Calculated properties

r2SCAN-L gives tetragonal YRh₂NiB (P4/mmm) (+1% uniaxial strain along [100]) an average volume per atom of 14.2 Å³/atom.
DFT-r2SCAN gives hexagonal WTiRh₆ (P6̄m2) an average volume per atom of 14.0 Å³/atom.
PET-MAD-S 1.6 (machine-learned potential) gives trigonal InGa₃NSb₃ (P3m1) an average volume per atom of 25.8 Å³/atom.
MACE-MPA-0 (machine-learned potential) predicts that monoclinic Ti₄PAsBiSb (P2/m) (+3% biaxial strain in the (001) plane) has an average volume per atom of 19.7 Å³/atom.
r2SCAN+D3(BJ) predicts that monoclinic In₂Sb₂Te₃Se₃ (Pm) has an average volume per atom of 29.5 Å³/atom.
DFT-r2SCAN predicts that rhombohedral nickel cyanamide (R3̄m) (-4.5% biaxial strain in the (0001) plane) has an average volume per atom of 9.1 Å³/atom. In experiments on unstrained NiCN2 (P63/mmc), the volume is 9.98 Å³/atom (293 K, diffraction).
optB88-vdW gives rhombohedral GeSbTe₃ (R3m) an average volume per atom of 31.2 Å³/atom.
GFN1-xTB (tight binding) gives orthorhombic InAl₄P₃As₂ (Imm2) an average volume per atom of 22.3 Å³/atom.
PBEsol+D3 gives CsKBrI (R3m) an average volume per atom of 42.5 Å³/atom.
LAK predicts that trigonal FrK₂F₃ (P3̄m1) (+1.2% uniaxial strain along [0001]) has an average volume per atom of 21.8 Å³/atom.
r2SCAN+D3(BJ) predicts that trigonal HfZrTi₂S₈ (P3m1) has an average volume per atom of 20.8 Å³/atom.
DFT-PBEsol predicts that rhombohedral YScAl₂N₄ (R3m) has an average volume per atom of 10.5 Å³/atom.
r2SCAN+rVV10 predicts that WFeCoSi (F-43m) has an average volume per atom of 12.0 Å³/atom.
DFT-r2SCAN predicts that orthorhombic NaLi₅H₄At₂ (C222) has an average volume per atom of 16.1 Å³/atom.
r2SCAN+rVV10 predicts that rhombohedral BaAs₂Te₄ (R3̄m) has an average volume per atom of 31.7 Å³/atom.
DFT-PBEsol predicts that orthorhombic YRh₂Ga₂C (Fmmm) has an average volume per atom of 16.4 Å³/atom.